Simulation summary

Within GGA-PBE, the (11-20) surface plane of yttrium orthoaluminate in No. 167 (t_film = 5.3 Å) is found to have an ionisation energy of 6.23 eV.

Within GGA-PBEsol, the (0 1 0) surface plane of ferroelectric orthorhombic hafnia (t_film = 10.0 Å) is found to have a γ_surf of 2.00 J m-2.

GaInN2 in No. 8 was studied in GGA-PBE, where its G_Hill equals 72.03 GPa, its Young's modulus E in the Hill approximation equals 184.8 GPa, its ν_VRH equals 0.283, its Vickers hardness H_V from an empirical formula equals 10.88 GPa, its longitudinal acoustic velocity (polycrystalline average) equals 6.104 km s⁻¹ and its polycrystalline transverse sound velocity equals 3.358 km s⁻¹.

Within GGA-PBE, the (11-20) surface plane of Cd2SSe in No. 166 (t_film = 4.0 Å) is found to have an E_vac − E_CBM of 4.30 eV.

Nb2SSe7Ta2 in No. 8 was studied in PBE+D3(BJ), where its a-axis length equals 11.80 Å, its cell parameter along the b axis equals 6.813 Å, its unit cell dimension c equals 6.581 Å, its crystallographic density D_x equals 7.443 g/cm3, its nearest-neighbor distance averaged over all atoms equals 2.549 Å and its angle β between the conventional lattice vectors a and c equals 107.2 deg.

The (010) surface of Al4PAs2Sb in Cm (4.1 Å film) was studied in optB88-vdW, where its calculated VBM–CBM gap equals 2.00 eV.

Within PET-MAD-S 1.6 (machine-learned potential), C3Si2Sn in No. 44 is found to have a Debye temperature (elastic) of 785.9 K.

Within GGA-PBEsol, a neutral interstitial H atom in F5K2Na3 in No. 166 (30 atoms per supercell) is found to have a maximum host-atom displacement of 0.146 Å.

The (0 1 0) surface plane of O4SiSn in No. 65 (t_film = 9.8 Å) was studied in PBE0@PBE, where its E_vac − E_CBM equals 5.11 eV.

The (1 0 0) surface plane of AlGa2N3 in No. 44 (t_film = 4.7 Å) was studied in GGA-PBE, where its calculated VBM–CBM gap equals 1.38 eV. In experiments on AlGa2N3 (alloy, P63mc), the band gap is 4.09 eV (film, photoluminescence peak).

Within r²SCAN, the (1 0 0) surface plane of yttrium tantalate in No. 4 (t_film = 10.2 Å) is found to have a γ_surf of 1.27 J m-2.

Within PBE+D3(BJ), a sheet of SnPtS4 in P2/m (2 layers) is found to have an ionisation energy of 6.10 eV.